First-principles data

Pb₂SeTe in P6̄m2
functional: r2SCAN+SOC
formation energy: -0.37 eV per atom

MgHgZn₃Te₅ (magnesium mercury zinc telluride) in R3m
functional: MACE-MPA-0 (machine-learned potential)
formation energy: -0.50 eV per atom

GaCl2Br in C2/m, at 1.5 GPa
functional: r2SCAN+D3(BJ)
lattice constant a: 11.49 Å
b lattice parameter: 6.666 Å
lattice constant c: 6.920 Å
theoretical density: 3.363 g/cm^3
avg. NN distance rNN: 2.193 Å
d_min(Br–first shell): 2.261 Å

Pb₃HgSnTe₅ (lead mercury tin telluride) in R3m
functional: r²SCAN
atomic volume: 33.0 A^3/atom

Hf2CO in I41/amd
functional: LDA
formation energy: -2.02 eV per atom

PdP₂O₆ in Pmna, +3% uniaxial strain along [100]
functional: r²SCAN
atomic volume: 13.5 A^3/atom
experimental value: unstrained PdP2O6 (Pmna): volume 13.41 Å³/atom (diffraction)

Ti₂SiGe₃ in Amm2
functional: GGA-PBEsol
formation energy: -0.37 eV per atom

Ca₂PI in R3m
functional: r²SCAN
remark: without LO-TO splitting
top zone-centre optical mode: 262 1/cm

Ag2Zn2In2Se3S3 in P1
functional: r²SCAN
atomic volume: 24.4 A^3/atom

α-Cr
functional: r²SCAN
bulk elastic modulus: 285 GPa
experimental value: bulk modulus 160 GPa (298 K)

TaAs (tantalum arsenide) in I4₁md
functional: PBEsol+SOC
remark: doubtful: it includes the strain energy of another functional's geometry
formation energy: -0.59 eV per atom

SrZn₂GeSi in I4mm
functional: r²SCAN
atomic volume: 19.6 A^3/atom

Cs2Al2P2S in C2/m, +2% biaxial strain in the (001) plane
functional: HSE
atomic volume: 28.8 A^3/atom

In₂GaN₃ (indium gallium nitride) in P3m1
functional: HSE
calculated electronic band gap: 0.97 eV

rutile HfO2 in P42/mnm, -2% biaxial strain in the (001) plane
functional: WC
calculated electronic band gap: 4.05 eV
experimental value: unstrained HfO2 (phase not stated): band gap 5.8 eV (approximate)

Nb₃CrC₄ (niobium chromium carbide) in Pm3̄m, -2% biaxial strain in the (001) plane
functional: AM05
density of states within about 0.2 eV of the Fermi energy: 0.396 states/eV per atom
spin polarisation of the electronic states near the Fermi level: 10.99 %
highest spin magnetic moment among all atomic sites: 1.929 μB
energy difference ΔE with respect to the unstrained lattice: 22.09 meV/atom
⟨σ∥⟩ (tension positive): -17.11 GPa

Hf-Zr-Rh compound Hf₃ZrRh₂ in P4/mmm, on the lattice of Hf3TaRh2
functional: WC
density of states within about 0.2 eV of the Fermi energy: 0.771 states/eV per atom

SrNi2Cu3 in P6/mmm, on the lattice of SrNi2Zn3
functional: LAK
calculated electronic band gap: 0.00 eV

LaB₂C₂ in I4/mcm
functional: GGA-PBEsol
atomic volume: 11.3 A^3/atom
experimental value: LaB2C2 (P4/mbm): volume 11.55 Å³/atom (diffraction)

Na₂TlNbO₄ (sodium thallium niobium oxide) in I4̄2m, -2% biaxial strain in the (001) plane
functional: GAM
wavenumber of the lowest-lying optical phonon at the Brillouin zone centre (negative if imaginary): 54.22 1/cm
mean electronic dielectric constant ε∞: 3.526
directionally averaged long-wavelength refractive index: 1.878
signed birefringence (nε − nω): -0.112

SrCa₄CdS₆ (strontium calcium cadmium sulfide) in C2/m, on the lattice of SrCa4CdSe6
functional: HISS+SOC
calculated electronic band gap: 3.68 eV

NaMgCuSe2 in P2/c
functional: HSE
me*: 0.32 mₑ

La₂Ru₂GeSi in P4mm, at 4 GPa
functional: GGA-PBEsol
wavenumber of the lowest-lying optical phonon at the Brillouin zone centre (negative if imaginary): 99.91 1/cm

luzonite Ga₃AlAs₄ in P4̄3m
functional: SevenNet-0+D3(BJ) (machine-learned potential)
atomic volume: 22.9 A^3/atom